DFT results

Calculations on AuAlSi [F-43m] with r2SCAN meta-GGA yield a shear modulus μ of 22.5 GPa and an elastic modulus (E) of 63.4 GPa. Calculations on cubic BiCu3Ni4O12 [No. 204] with r2SCAN+rVV10 yield a calculated density of 7.42 g/cc, an energy above the convex hull of competing phases of -8 meV atom⁻¹, a crystal binding energy relative to isolated atoms of 4.45 eV per atom and an electronic DOS g(E_F) of 0.17 per eV per atom. With r2SCAN meta-GGA, we obtain for the (100) surface of CeCoSn2 [P21/m] (remark: on (100), N next to Ce, H to Ce and Sn) a NH3 dissociation barrier starting from the gas-phase molecule at the r2SCAN level of 0.03 eV, a NH3 dissociation barrier relative to the adsorbed molecule at the r2SCAN level of 0.90 eV, a r2SCAN transition-state energy for NH3 dissociation of 0.03 eV and an E_FS(NH3 dissociation, adjacent fragments, r²SCAN) of -0.83 eV. Calculations on cubic CdGe52Te [No. 216] with r2SCANh yield a formation energy from the elements of 0.05 eV per atom. With r2SCAN meta-GGA, we obtain for triclinic KBa2Bi5O12 [No. 1] a net spin moment of 0.00 μB per atom. Calculations on Cu2Ti5O12 [P-1] with r2SCAN+U+rVV10 yield a mean atomic volume of 11.1 A^3/atom. With r2SCAN meta-GGA, we obtain for the (001) face of orthorhombic AgScSnSe4 [No. 74] an E_surf of 0.40 J/m^2. Calculations on tetragonal GdMgAlSiN4 [No. 82] with HSE06 hybrid DFT yield a mean atomic volume of 11.5 A^3/atom. Calculations on triclinic Ba3MoO6 [No. 1] with r2SCAN meta-GGA yield a shear modulus μ of 36 GPa and an elastic modulus (E) of 96 GPa. With HSE06 hybrid DFT, we obtain for tetragonal Ni5RuAl3Te [No. 129] a computed E_gap of 0.00 eV. With the study of a defect (r2SCAN, along one configuration coordinate), we obtain for P replacing S (PS) in orthorhombic KCuZnTiSe3S [No. 40] a HR factor of the defect of 18.2 and an acceptor emission bandwidth at RT of 0.40 eV. Calculations on MoTe2 [P63/mmc] with HSE06+D3 yield a computed minimum direct band gap of 1.34 eV, a computed E_g^SOC of 0.86 eV, a calculated density of 8.48 g/cc and an energy above the convex hull of competing phases of -120 meV atom⁻¹. Measurements on MoTe2 (P63/mmc) find a smallest direct gap of 1.06 eV (roughly, as the A exciton's energy, at an unstated temperature, by spectroscopic ellipsometry, on exfoliated multilayer flakes), a band gap of 0.94 eV (room-temperature photoluminescence) and a density of 7.7 g/cm³ (hexagonal, 298 K). Calculations on trigonal Tl4Au6Se5 [No. 157] with r2SCAN+rVV10 yield a computed E_gap of 0.98 eV. Calculations on orthorhombic KAgHfTe2S [No. 62] with r2SCAN meta-GGA yield a formation energy from the elements of -1.12 eV per atom. With r2SCAN+rVV10, we obtain for cubic BaSrGaSbO6 [No. 216] a shear modulus μ of 103 GPa and an elastic modulus (E) of 257 GPa. Calculations on the (010) face of monoclinic MgZnAlO2(BO3) [No. 10] with r2SCAN meta-GGA (remark: may be polar) yield an E_surf of 1.80 J/m^2. Calculations on TlGeCl3 [P21/m] with HSE06 hybrid DFT yield a hole Fermi surface complexity factor (HSE06) of 3.2, a minimum effective mass of holes over all directions at the HSE06 level of 1.02 m₀, a m_h* in the heaviest direction (HSE06) of 5.34 m₀, a minimum same-k energy spacing between the topmost valence band and the next near the valence band maximum in HSE06 of 0.00 eV, an assured hole Fermi surface complexity factor (HSE06) of 3.2 and an assured HSE06 hole DOS effective mass of 3.77 m₀. Calculations on KCdBrCl2 [Pnma] (no spin) with r2SCAN+rVV10 yield a computed E_gap of 2.86 eV. Calculations on AgHg2BSe4 [I-4] with r2SCANh yield a mean atomic volume of 24.0 A^3/atom. Calculations on the (0001) face of hexagonal Ta7Rh23Pt10 [No. 187] with GGA-PBEsol yield an E_surf of 1.59 J/m^2. Calculations on the (10-14) face of rhombohedral ordered Sn0.75Ge0.25Te [No. 160] with r2SCAN+rVV10 yield an E_surf of 0.39 J/m^2. Calculations on wurtzite-derived MgGeN2 with r2SCAN+rVV10 yield a formation energy from the elements of -0.79 eV per atom. Calculations on the (110) face of cubic Ru2VGe [No. 225] with r2SCAN meta-GGA yield an electron work function of 4.51 eV. Calculations on orthorhombic Ca3Mg4Si4 [No. 71] with r2SCAN meta-GGA yield a mean atomic volume of 21.9 A^3/atom.